{"formula": "famatinite-type Cu3SbSe4", "xc": "r2SCAN meta-GGA", "lattice parameter a [Å]": 5.665, "cell parameter along the c axis [Å]": 11.29, "density [g/cm3]": 5.758, "average nearest-neighbor distance [Å]": 2.426, "shortest Se–X distance (X in the first shell) [Å]": 2.399, "maximum distance from Se to its first-shell neighbors [Å]": 2.610, "expt.": "a = 5.649, c = 11.243 Å (tetragonal permingeatite, ceramic, XRD), density = 6 g/cm³ (298 K, pycnometric)"}
{"formula": "ordered Ta0.5Nb0.5N", "sg": "C2/m", "case": "-2.4% axial strain in the [100] direction", "xc": "r2SCAN meta-GGA", "lattice parameter a [Å]": 10.09, "lattice parameter b [Å]": 3.136, "cell parameter along the c axis [Å]": 5.495, "density [g/cm3]": 11.67, "average nearest-neighbor distance [Å]": 2.134, "shortest N–X distance (X in the first shell) [Å]": 2.056}
{"formula": "NbTaLi2O6", "sg": "R3", "xc": "DFT (PBEsol)", "lattice parameter a [Å]": 5.134, "cell parameter along the c axis [Å]": 13.79, "density [g/cm3]": 6.073, "average nearest-neighbor distance [Å]": 1.931, "shortest Ta–X distance (X in the first shell) [Å]": 1.907, "maximum distance from Ta to its first-shell neighbors [Å]": 2.079}
{"formula": "NbW2TiS8", "sg": "P3m1", "case": "-1% isotropic strain within the (0001) plane", "xc": "PBE+D3(BJ)", "lattice parameter a [Å]": 3.189, "cell parameter along the c axis [Å]": 23.95, "density [g/cm3]": 6.022, "average nearest-neighbor distance [Å]": 2.415, "shortest S–X distance (X in the first shell) [Å]": 2.391, "maximum distance from S to its first-shell neighbors [Å]": 2.445}
{"formula": "ZnGeN2", "sg": "R-3m", "xc": "DFT (PBEsol)", "lattice parameter a [Å]": 2.955, "cell parameter along the c axis [Å]": 15.05, "density [g/cm3]": 7.270, "average nearest-neighbor distance [Å]": 2.077}
{"formula": "MoP", "sg": "P63/mmc", "xc": "DFT (PBEsol)", "lattice parameter a [Å]": 3.194, "cell parameter along the c axis [Å]": 6.399, "density [g/cm3]": 7.455, "average nearest-neighbor distance [Å]": 2.441, "shortest Mo–X distance (X in the first shell) [Å]": 2.441, "maximum distance from Mo to its first-shell neighbors [Å]": 2.441, "expt.": "MoP (P-6m2): density = 7.2 g/cm³ (X-ray)"}
{"formula": "Cd2SeTe", "sg": "R3m", "xc": "r2SCAN meta-GGA", "lattice parameter a [Å]": 4.490, "cell parameter along the c axis [Å]": 22.00, "density [g/cm3]": 5.596, "average nearest-neighbor distance [Å]": 2.704}
{"formula": "WMoTi2Si8", "sg": "C222", "xc": "DFT (PBE)", "lattice parameter a [Å]": 8.291, "lattice parameter b [Å]": 8.568, "cell parameter along the c axis [Å]": 4.687, "density [g/cm3]": 5.987, "average nearest-neighbor distance [Å]": 2.516}
{"formula": "GaAlNSb", "sg": "P3m1", "xc": "rVV10", "lattice parameter a [Å]": 3.208, "cell parameter along the c axis [Å]": 8.900, "density [g/cm3]": 4.867, "average nearest-neighbor distance [Å]": 2.135}
{"formula": "Fe4N", "sg": "Pm-3m", "xc": "DFT (PBEsol)", "lattice parameter a [Å]": 3.700, "density [g/cm3]": 7.784, "average nearest-neighbor distance [Å]": 2.003, "expt.": "a = 3.8 Å (γ' (cubic)), density = 7212 kg/m³ (E2_1 cubic)"}
{"formula": "GeSb2S4", "case": "nanosheet", "xc": "DFT-LDA", "lattice parameter a [Å]": 3.769, "average nearest-neighbor distance [Å]": 2.614, "height difference Δz between the highest and lowest atoms [Å]": 9.712}
{"formula": "Hf5CN4", "sg": "R-3m", "case": "-0.75% uniaxial strain along [1-100]", "xc": "DFT (PBE)", "lattice parameter a [Å]": 3.211, "cell parameter along the c axis [Å]": 39.49, "density [g/cm3]": 13.51, "average nearest-neighbor distance [Å]": 2.261, "shortest N–X distance (X in the first shell) [Å]": 2.255, "maximum distance from N to its first-shell neighbors [Å]": 2.320}
{"formula": "ordered MnSe0.5Te0.5", "sg": "P-6m2", "case": "+1.2% isotropic strain within the (0001) plane", "xc": "DFT (PBE)", "lattice parameter a [Å]": 3.968, "cell parameter along the c axis [Å]": 6.279, "density [g/cm3]": 6.138, "average nearest-neighbor distance [Å]": 2.748, "shortest Te–X distance (X in the first shell) [Å]": 2.839, "maximum distance from Te to its first-shell neighbors [Å]": 2.839}
{"formula": "Sn3Ge3N8", "sg": "R-3m", "case": "+0.75% biaxial strain in the (0001) plane", "xc": "DFT (PBEsol)", "lattice parameter a [Å]": 6.143, "cell parameter along the c axis [Å]": 15.07, "density [g/cm3]": 6.940, "average nearest-neighbor distance [Å]": 2.047, "shortest Ge–X distance (X in the first shell) [Å]": 2.026, "maximum distance from Ge to its first-shell neighbors [Å]": 2.069}
{"formula": "MnCrBa3O6", "sg": "R-3c", "xc": "PBE+U", "lattice parameter a [Å]": 10.25, "cell parameter along the c axis [Å]": 11.27}
{"formula": "CrLaGe3", "sg": "P6_3/mmc", "xc": "DFT (PBE)", "lattice parameter a [Å]": 6.211, "cell parameter along the c axis [Å]": 5.758, "density [g/cm3]": 7.058, "average nearest-neighbor distance [Å]": 2.633, "shortest Ge–X distance (X in the first shell) [Å]": 2.512, "maximum distance from Ge to its first-shell neighbors [Å]": 2.646, "expt.": "a = 6.169, c = 5.752 Å (hexagonal perovskite, 5 K, neutron powder diffraction)"}
{"formula": "CrFeB8", "sg": "P2/m", "case": "-1.2% biaxial strain in the (001) plane", "xc": "DFT (PBEsol)", "lattice parameter a [Å]": 4.527, "lattice parameter b [Å]": 2.888, "cell parameter along the c axis [Å]": 5.368, "density [g/cm3]": 4.598, "average nearest-neighbor distance [Å]": 1.772, "shortest B–X distance (X in the first shell) [Å]": 1.703}
{"formula": "GaSc2YN4", "sg": "Cm", "case": "at a pressure of 12 GPa", "xc": "DFT (PBEsol)", "lattice parameter a [Å]": 10.29, "lattice parameter b [Å]": 3.133, "cell parameter along the c axis [Å]": 5.531, "density [g/cm3]": 5.736, "average nearest-neighbor distance [Å]": 2.143, "shortest Sc–X distance (X in the first shell) [Å]": 2.126}
{"formula": "PtNiGe2", "sg": "Pmc21", "case": "-0.8% biaxial strain in the (001) plane", "xc": "DFT (PBE)", "lattice parameter a [Å]": 3.577, "lattice parameter b [Å]": 6.019, "cell parameter along the c axis [Å]": 5.634, "density [g/cm3]": 10.93, "average nearest-neighbor distance [Å]": 2.421, "shortest Ge–X distance (X in the first shell) [Å]": 2.403}
{"formula": "Cr2O3", "sg": "R-3c", "case": "+0.5% isotropic strain within the (0001) plane", "xc": "DFT (PBEsol)", "lattice parameter a [Å]": 4.878, "cell parameter along the c axis [Å]": 13.67, "density [g/cm3]": 5.375, "average nearest-neighbor distance [Å]": 1.945, "shortest O–X distance (X in the first shell) [Å]": 1.945, "maximum distance from O to its first-shell neighbors [Å]": 2.002, "expt.": "unstrained Cr2O3 (R-3c): a = 4.957, c = 13.592 Å (diffraction), density = 5.21 g/cm³ (specific gravity)"}
{"formula": "HfSSe", "case": "nanosheet, uniaxial strain of -0.8% parallel to the shortest primitive vector", "xc": "DFT-LDA", "lattice parameter a [Å]": 3.590, "lattice parameter b [Å]": 6.264, "average nearest-neighbor distance [Å]": 2.540, "height difference Δz between the highest and lowest atoms [Å]": 3.196, "shortest Se–X distance (X in the first shell) [Å]": 2.633, "maximum distance from Se to its first-shell neighbors [Å]": 2.643}
{"formula": "GaAl2P3", "sg": "Cc", "case": "+3.6% biaxial strain in the (010) plane", "xc": "DFT (PBE)", "lattice parameter a [Å]": 6.986, "lattice parameter b [Å]": 11.48, "cell parameter along the c axis [Å]": 6.987, "density [g/cm3]": 2.724, "average nearest-neighbor distance [Å]": 2.404, "shortest Ga–X distance (X in the first shell) [Å]": 2.410}
{"formula": "WMo", "sg": "Cmmm", "xc": "DFT (PBEsol)", "lattice parameter a [Å]": 3.142, "lattice parameter b [Å]": 4.442, "cell parameter along the c axis [Å]": 4.454, "density [g/cm3]": 14.95, "average nearest-neighbor distance [Å]": 2.720, "shortest W–X distance (X in the first shell) [Å]": 2.720}
{"formula": "Zr2VRu3Si3", "sg": "Amm2", "xc": "DFT (PBE)", "lattice parameter a [Å]": 3.665, "lattice parameter b [Å]": 11.22, "cell parameter along the c axis [Å]": 6.683, "density [g/cm3]": 7.501, "average nearest-neighbor distance [Å]": 2.530}
{"formula": "Ti4C3N", "sg": "Pm-3m", "xc": "DFT (PBEsol)", "lattice parameter a [Å]": 4.275, "density [g/cm3]": 5.132, "average nearest-neighbor distance [Å]": 2.138}
{"formula": "Fe11RbO17", "sg": "R3m", "xc": "PBE+U", "lattice parameter a [Å]": 6.002, "cell parameter along the c axis [Å]": 36.56}
{"formula": "WSe2", "case": "nanosheet", "xc": "DFT (PBEsol)", "lattice parameter a [Å]": 3.270, "average nearest-neighbor distance [Å]": 2.524, "height difference Δz between the highest and lowest atoms [Å]": 3.349}
{"formula": "Ge3N4", "sg": "P31c", "case": "-1.6% isotropic strain within the (0001) plane", "xc": "DFT (PBEsol)", "lattice parameter a [Å]": 8.098, "cell parameter along the c axis [Å]": 6.017, "density [g/cm3]": 5.324, "average nearest-neighbor distance [Å]": 1.825, "shortest N–X distance (X in the first shell) [Å]": 1.817, "maximum distance from N to its first-shell neighbors [Å]": 1.845, "expt.": "unstrained Ge3N4 (P31c): a = 8.202, c = 5.941 Å (powder); unstrained Ge3N4 (α, P31c): density = 5.25 g/cm³"}
{"formula": "MgS", "sg": "F-43m", "case": "-0.75% uniaxial strain along [111]", "xc": "r2SCAN meta-GGA", "lattice parameter a [Å]": 5.656, "density [g/cm3]": 2.069, "average nearest-neighbor distance [Å]": 2.446, "shortest Mg–X distance (X in the first shell) [Å]": 2.446, "maximum distance from Mg to its first-shell neighbors [Å]": 2.451, "average lateral strain [%]": 0.207, "expt.": "unstrained MgS (Fm-3m): density = 2.7 g/cm³; unstrained MgS (zincblende, F-43m): a = 5.62 Å"}
{"formula": "Pd3Cu", "sg": "Cmmm", "xc": "DFT (PBEsol)", "lattice parameter a [Å]": 5.367, "lattice parameter b [Å]": 7.665, "cell parameter along the c axis [Å]": 2.706, "density [g/cm3]": 11.42, "average nearest-neighbor distance [Å]": 2.683, "shortest Cu–X distance (X in the first shell) [Å]": 2.683}
{"formula": "Ti4CaSrBa2O12", "sg": "I4/mmm", "case": "-3% isotropic strain within the (110) plane", "xc": "DFT (PBEsol)", "lattice parameter a [Å]": 7.828, "cell parameter along the c axis [Å]": 7.598, "density [g/cm3]": 5.612, "average nearest-neighbor distance [Å]": 2.074, "shortest Ca–X distance (X in the first shell) [Å]": 2.618, "maximum distance from Ca to its first-shell neighbors [Å]": 3.000}
{"formula": "MoSeS", "sg": "C2/m", "case": "+2% isotropic strain within the (100) plane", "xc": "r²SCAN+D3(BJ)", "lattice parameter a [Å]": 25.85, "lattice parameter b [Å]": 3.299, "cell parameter along the c axis [Å]": 5.703, "density [g/cm3]": 5.771, "average nearest-neighbor distance [Å]": 2.455, "shortest Mo–X distance (X in the first shell) [Å]": 2.411}